Simulation summary

Formula  Symmetry  Case  Theory  Remark  Result  experiment
bismuth tellurium iodide  -  freestanding sheet, strained +0.75% along both in-plane axes  HSE06@PBE  -  calculated lowest direct band-gap energy E_dir 2.363 eV  -
copper(I) gallium oxide  R3m, #160  -  PBEsol  -  N(E) within ~0.2 eV of E_F 0.355 states/eV per atom; mean magnitude of the group velocity on the Fermi surface 1.835 10⁵ m/s  -
antiperovskite ZnCNi3  -  +3% isotropic strain within the (001) plane  PBEsol  -  N(E) within ~0.2 eV of E_F 0.813 states/eV per atom; E_strained − E_unstrained 23.21 meV per atom; direction-averaged in-plane stress σ_ip (positive for tension) 11.31 GPa  -
Li2TiMoO6  R3  -  CHGNet 0.3.0 (machine-learned potential)  -  G_H 23.99 GPa; aggregate Young's modulus Y (VRH) 64.36 GPa; elastic stiffness constant C11 147.5 GPa; elastic stiffness constant C12 74.99 GPa; elastic stiffness constant C13 28.15 GPa; elastic stiffness constant C33 89.59 GPa  -
yttrium scandium indium nitride (YSc6InN8)  Pmm2, #25  +1.5% isotropic strain within the (001) plane  PBE  -  calculated lowest direct band-gap energy E_dir 0.347 eV  -
scandium orthoaluminate  R3c, #161  pressurized to 7.5 GPa  PBEsol  -  mean atomic volume 9.4 A^3/atom  ScAlO3 (Pnma) at ambient pressure: volume 9.30 Å³/atom (293 K, diffraction)
B2 rubidium chloride  -  +1% isotropic strain within the (110) plane  GW (G0W0 from LDA)  -  calculated bandgap 7.67 eV  unstrained RbCl (NaCl type, Fm-3m): band gap 8.2 eV
rock-salt LaAs  Fm-3m  +1.5% biaxial strain in the (001) plane  SevenNet-l3i5 (machine-learned potential)  -  E_strained − E_unstrained 6.151 meV per atom; direction-averaged in-plane stress σ_ip (positive for tension) 2.146 GPa  -
In3GaTe2Se2  Cm  -  LDA  -  mean atomic volume 30.4 A^3/atom  -
LiLaPbP2  Pmmm  -0.75% uniaxial strain along [100]  PBE  -  mean atomic volume 22.1 A^3/atom  -
Al3P2As  P3m1, #156  -  PBEsol  -  heat of formation -0.52 eV/atom  -
lautite (CuAsS)  -  -  r2SCAN  -  largest S–ligand distance in the first coordination shell 2.289 angstrom  -
half-Heusler yttrium platinum bismuth  -  ε_[001] = +1.6%, uniaxial  PBEsol  -  calculated density 11.07 g/cm3; mean nearest-neighbor separation 2.885 angstrom; shortest Pt–neighbor distance in the first coordination shell 2.885 angstrom; largest Pt–ligand distance in the first coordination shell 2.885 angstrom; average strain perpendicular to the loading direction -0.477 %  -
zinc-blende BP  F-43m  -3% uniaxial strain along [111]  PBE  -  calculated bandgap 0.92 eV  unstrained BP (F-43m): band gap 2.0 eV (298 K)
titanium iridium silicide (TiIrSi)  Pnma, #62  +3.6% strain along the [010] axis, no transverse cell relaxation  PBE  -  N(E) within ~0.4 eV of E_F 0.667 states/eV per atom  -
Nb-W-Mo compound NbW2Mo2  Cm, #8  +3.6% isotropic strain within the (001) plane  r2SCAN  -  largest Nb–ligand distance in the first coordination shell 2.873 angstrom; perpendicular strain ε_⊥ along the (001) normal -2.972 %  -
strontium hafnium sulfide  Pm-3m, #221  -  HSE06  -  calculated bandgap 1.37 eV  -
GaAl3P2As2  Pm, #6  -1% isotropic strain within the (001) plane  PBE  -  mean atomic volume 21.9 A^3/atom  -
GaAlAs2  P3m1  -0.8% biaxial strain in the (0001) plane  GFN1-xTB (tight binding)  -  E_strained − E_unstrained 1.245 meV per atom; direction-averaged in-plane stress σ_ip (positive for tension) -1.113 GPa  -
ordered Sn0.1Si0.4Ge0.5  I-4, #82  ε_[001] = +0.8%, uniaxial  r2SCAN  -  a 8.910 angstrom; c lattice constant 5.701 angstrom; calculated density 4.360 g/cm3; mean nearest-neighbor separation 2.426 angstrom; shortest Si–neighbor distance in the first coordination shell 2.401 angstrom; largest Si–ligand distance in the first coordination shell 2.425 angstrom  -
silver gold iodide (AgAuI2)  P3m1, #156  -  PET-OMAD-S (machine-learned potential)  without LO-TO splitting  ω_max(Γ) 126 cm-1  -
B2 CoFe  Pm-3m, #221  -  PW91  -  mean atomic volume 11.6 A^3/atom  volume 11.66 Å³/atom (diffraction)
Ni3SO6  R3  -  PET-OMat-S (machine-learned potential)  -  G_H 81.15 GPa; aggregate Young's modulus Y (VRH) 207.8 GPa; elastic stiffness constant C11 312.8 GPa; elastic stiffness constant C12 127.0 GPa; elastic stiffness constant C13 77.71 GPa; elastic stiffness constant C33 247.9 GPa  -
TaNbN2  P-6m2  -1% biaxial strain in the (0001) plane  PBEsol  -  N(E) within ~0.2 eV of E_F 0.189 states/eV per atom; mean magnitude of the group velocity on the Fermi surface 4.184 10⁵ m/s  -
ZnGeN2  P3m1  on the lattice of ZnSiN2  LDA  doubtful: the gap is so narrow that the bands may be crossed or inverted  calculated bandgap 0.11 eV  unstrained ZnGeN2 (Pna21): band gap 3.4 eV (photoluminescence)
bismuth aluminum oxide (BiAlO3)  R3m, #160  -  SevenNet-0 (machine-learned potential)  -  heat of formation -2.11 eV/atom  -
CuGa  Pm-3m  -  PBEsol  -  heat of formation -0.01 eV/atom  -
Mg4SnN4  P-43m  -  GW (G0W0 from PBE)  -  calculated bandgap 1.10 eV  -
Sn2Bi2Te5  R3m  on the lattice of Ge2Bi2Te5  rev-vdW-DF2  -  calculated bandgap 0.00 eV  -
Ba2BiNbO6  P4/mmm  -  SevenNet-l3i5 (machine-learned potential)  -  elastic stiffness constant C44 37.62 GPa  -
Mo6PtAl  Pm-3  -  EAM (force field)  -  bulk modulus B 231 GPa  -
Fe-Pt-Pd compound Fe3PtPd4  P4/mmm, #123  -  MACE-MPA-0 (machine-learned potential)  -  bulk modulus B 181 GPa  -